First-principles data

DFT (r2SCAN) predicts that AlB2N2P (space group P3m1) has a lattice constant a of 2.987 Å, a c of 7.422 Å, a mass density of 3.115 g/cm³ and an average distance from each atom to its closest neighbor of 1.654 Å.
DFT (PBEsol) gives low quartz (SiO2) a lattice constant a of 4.958 Å, a c of 5.452 Å, a mass density of 2.579 g/cm³, an average distance from each atom to its closest neighbor of 1.621 Å, a shortest Si nearest-neighbour distance of 1.621 Å and a maximum distance from Si to its first-shell neighbors of 1.625 Å. In the lab, SiO2 (P3121) shows a = 4.913, c = 5.405 Å (alpha-quartz, powder XRD) and a density of 2.65 g/cm³ (α-quartz (low quartz)).
DFT (PBEsol) gives diamond cubic Sn a lattice constant a of 6.540 Å, a mass density of 5.639 g/cm³, an average distance from each atom to its closest neighbor of 2.832 Å, a shortest Sn nearest-neighbour distance of 2.832 Å and a maximum distance from Sn to its first-shell neighbors of 2.832 Å. In experiments on Sn (Fd-3m), a = 6.504 Å (cubic) and the density is 5.75 g/cm³ (grey, diamond, 298 K).
DFT (PBEsol) predicts that alpha-MgH2 (space group P42/mnm) (+0.5% uniaxial strain along [110]) has a lattice constant a of 4.484 Å, a c of 3.003 Å, a mass density of 1.448 g/cm³, an average distance from each atom to its closest neighbor of 1.930 Å, a shortest Mg nearest-neighbour distance of 1.926 Å and a maximum distance from Mg to its first-shell neighbors of 1.950 Å. Experimentally, unstrained MgH2 (TiO2 type, P42/mnm) has a density of 1.42 g/cm³. Experimentally, unstrained MgH2 (rutile, P42/mnm) has a = 4.518, c = 3.021 Å (powder, synchrotron XRD).
DFT (PBEsol) gives VCu3Se4 (space group P-43m) a lattice constant a of 5.516 Å, a mass density of 5.515 g/cm³ and an average distance from each atom to its closest neighbor of 2.360 Å. Experiment gives it a = 5.571 Å (295 K, combined Rietveld refinement of X-ray and neutron powder diffraction).
DFT (PBEsol) gives rock-salt LaP (space group Fm-3m) (at 2 GPa) a lattice constant a of 5.928 Å, a mass density of 5.416 g/cm³, an average distance from each atom to its closest neighbor of 2.964 Å, a shortest P nearest-neighbour distance of 2.964 Å, a maximum distance from P to its first-shell neighbors of 2.964 Å and a volume change of -2.418 %. When LaP (Fm-3m) at ambient pressure is measured, the density is 5.22 g/cm³. When LaP (rock-salt, Fm-3m) at ambient pressure is measured, a = 6.01 Å.
DFT (PBEsol) predicts that CsCl-type AuSc has a lattice constant a of 3.357 Å, a mass density of 10.62 g/cm³ and an average distance from each atom to its closest neighbor of 2.907 Å. As measured, it has a = 3.369 Å (experimental lattice constant quoted from earlier work).
DFT (PBEsol) gives beta-Li3N (space group P63/mmc) (-1.5% uniaxial strain parallel to [1-100]) a lattice constant a of 3.489 Å, a c of 6.274 Å, a mass density of 1.731 g/cm³, an average distance from each atom to its closest neighbor of 2.031 Å, a shortest N nearest-neighbour distance of 2.010 Å and a maximum distance from N to its first-shell neighbors of 2.319 Å. Measurements on unstrained Li3N (phase not stated) find a density of 1.27 g/cm³ (hexagonal). Measurements on unstrained Li3N (β, P63/mmc) find a = 3.552, c = 6.311 Å.
DFT (r2SCAN) predicts that Sr2Bi (space group I4/mmm) has a lattice constant a of 5.124 Å, a c of 18.06 Å, a mass density of 5.381 g/cm³, an average distance from each atom to its closest neighbor of 3.439 Å and an avg. distance from Sr to its 5 NNs of 3.598 Å. Experiment gives it a = 5.01, c = 17.68 Å (La2Sb type, X-ray diffraction) and a density of 5.75 g/cm³ (La2Sb type, X-ray diffraction).
DFT (PBEsol) predicts that wurtzite ZnO (space group P63mc) (+2% uniaxial strain along [0001]) has a lattice constant a of 3.216 Å, a c of 5.330 Å, a mass density of 5.660 g/cm³, an average distance from each atom to its closest neighbor of 1.978 Å, a shortest Zn nearest-neighbour distance of 1.978 Å and a maximum distance from Zn to its first-shell neighbors of 1.985 Å. Experimentally, unstrained ZnO (zincite, P63mc) has a = 3.25, c = 5.19 Å and a density of 5.6 g/cm³ (synthetic).
DFT (PBEsol) predicts that Nb2C (space group P-3m1) (at 3 GPa) has a lattice constant a of 3.097 Å, a c of 4.925 Å, a mass density of 8.027 g/cm³, an average distance from each atom to its closest neighbor of 2.174 Å, a shortest Nb nearest-neighbour distance of 2.174 Å and a maximum distance from Nb to its first-shell neighbors of 2.174 Å. Experimentally, Nb2C (Mo2C type, P-3m1) at ambient pressure has a density of 7.85 g/cm³ (x-ray). Experimentally, Nb2C (Mo2C type, pseudohexagonal, P-3m1) at ambient pressure has a = 3.128, c = 4.974 Å.
DFT (PBEsol) predicts that LiBC (space group P63/mmc) (+1% uniaxial strain parallel to [1-100]) has a lattice constant a of 2.759 Å, a c of 6.944 Å, a mass density of 2.172 g/cm³, an average distance from each atom to its closest neighbor of 1.839 Å, a shortest B nearest-neighbour distance of 1.584 Å and a maximum distance from B to its first-shell neighbors of 1.596 Å. Experimentally, unstrained LiBC (hexagonal layered, ordered B-C layers, P63/mmc) has a = 2.751, c = 7.055 Å (300 K, x-ray powder diffraction).
DFT (r2SCAN) predicts that rocksalt ScN (space group Fm-3m) (at a pressure of 2 GPa) has a lattice constant a of 4.484 Å, a mass density of 4.343 g/cm³, an average distance from each atom to its closest neighbor of 2.242 Å, a shortest N nearest-neighbour distance of 2.242 Å, a maximum distance from N to its first-shell neighbors of 2.242 Å and a volume change of -0.914 %. Experimentally, ScN (Fm-3m) at ambient pressure has a density of 4.2 g/cm³. Experimentally, ScN (rocksalt, Fm-3m) at ambient pressure has a = 4.502 Å.
DFT (PBEsol) predicts that YLiSe2 (space group R-3m) has a lattice constant a of 4.012 Å, a c of 19.16 Å, a mass density of 4.736 g/cm³ and an average distance from each atom to its closest neighbor of 2.803 Å.
DFT (PBEsol) predicts that fluorite-type Ga2Pt has a lattice constant a of 5.922 Å, a mass density of 10.70 g/cm³, an average distance from each atom to its closest neighbor of 2.564 Å, a shortest Pt nearest-neighbour distance of 2.564 Å and a maximum distance from Pt to its first-shell neighbors of 2.564 Å. Measurements on it find a = 5.923 Å (cubic).
DFT (PBEsol) gives Ruddlesden-Popper TiSr2O4 a lattice constant a of 3.879 Å, a c of 12.52 Å, a mass density of 5.061 g/cm³, an average distance from each atom to its closest neighbor of 2.101 Å, a shortest O nearest-neighbour distance of 1.939 Å and a maximum distance from O to its first-shell neighbors of 1.986 Å. Experiment gives TiSr2O4 (I4/mmm) a = 3.885, c = 12.59 Å (powder diffraction) and a density of 4.7 g/cm³.
DFT (PBEsol) predicts that NiSi3P4 (space group I-42m) (+1% biaxial strain in the (001) plane) has a lattice constant a of 5.214 Å, a c of 10.25 Å, a mass density of 3.179 g/cm³, an average distance from each atom to its closest neighbor of 2.198 Å, a shortest P nearest-neighbour distance of 2.149 Å and a maximum distance from P to its first-shell neighbors of 2.288 Å. In experiments on unstrained NiSi3P4 (tetragonal famatinite type, I-42m), a = 5.155, c = 10.345 Å (300 K, powder XRD).
DFT (PBEsol) gives B3 AlP a lattice constant a of 5.476 Å, a mass density of 2.344 g/cm³, an average distance from each atom to its closest neighbor of 2.371 Å, a shortest Al nearest-neighbour distance of 2.371 Å and a maximum distance from Al to its first-shell neighbors of 2.371 Å. In experiments on it, a = 5.46 Å (300 K) and the density is 2.4 g/cm³ (cubic, 300 K).
DFT (PBEsol) predicts that rutile SnO2 (space group P42/mnm) (+2.25% biaxial strain in the (001) plane) has a lattice constant a of 4.878 Å, a c of 3.167 Å, a mass density of 6.643 g/cm³, an average distance from each atom to its closest neighbor of 2.070 Å, a shortest O nearest-neighbour distance of 2.070 Å and a maximum distance from O to its first-shell neighbors of 2.115 Å. In experiments on unstrained SnO2 (P42/mnm), the density is 7 g/cm³ (288 to 298 K). In experiments on unstrained SnO2 (tetragonal, P42/mnm), a = 4.738, c = 3.187 Å.
DFT (PBEsol) gives CdCN2 (space group R-3m) a lattice constant a of 3.535 Å, a c of 14.53 Å, a mass density of 4.827 g/cm³, an average distance from each atom to its closest neighbor of 1.517 Å, a shortest N nearest-neighbour distance of 1.235 Å and a maximum distance from N to its first-shell neighbors of 1.235 Å. In experiments on it, a = 3.532, c = 14.555 Å (diffraction).
DFT (PBEsol) gives AlN (-1.5% uniaxial strain parallel to [1-100]) a lattice constant a of 3.083 Å, a c of 4.998 Å, a mass density of 3.277 g/cm³, an average distance from each atom to its closest neighbor of 1.882 Å, a shortest Al nearest-neighbour distance of 1.882 Å and a maximum distance from Al to its first-shell neighbors of 1.902 Å. Measurements on unstrained AlN (2H, P63mc) find a density of 3.26 g/cm³. Measurements on unstrained AlN (wurtzite, P63mc) find a = 3.112, c = 4.981 Å.
DFT (r2SCAN) gives cristobalite-type BPO4 (space group I-4) (+1% isotropic strain within the (001) plane) a lattice constant a of 4.398 Å, a c of 6.624 Å, a mass density of 2.742 g/cm³, an average distance from each atom to its closest neighbor of 1.475 Å, a shortest O nearest-neighbour distance of 1.464 Å and a strain component in the direction normal to (001) of -0.556 %. As measured, unstrained BPO4 (high-cristobalite type, I-4) has a = 4.332, c = 6.64 Å (X-ray diffraction) and a density of 2.802 g/cm³ (X-ray density).
DFT (PBEsol) predicts that zincblende ZnS has a lattice constant a of 5.353 Å, a mass density of 4.220 g/cm³, an average distance from each atom to its closest neighbor of 2.318 Å and an avg. distance from Zn to its 4 NNs of 2.318 Å. In experiments on ZnS (F-43m), a = 5.409 Å (zincblende, pure end member of linear composition fit) and the density is 4.09 g/cm³ (β, 300 K).
DFT (PBEsol) gives AlGaP2 (space group P3m1) (-1% uniaxial strain parallel to [0001]) a lattice constant a of 3.855 Å, a c of 6.270 Å, a mass density of 3.265 g/cm³, an average distance from each atom to its closest neighbor of 2.355 Å, a shortest Ga nearest-neighbour distance of 2.353 Å and a maximum distance from Ga to its first-shell neighbors of 2.359 Å.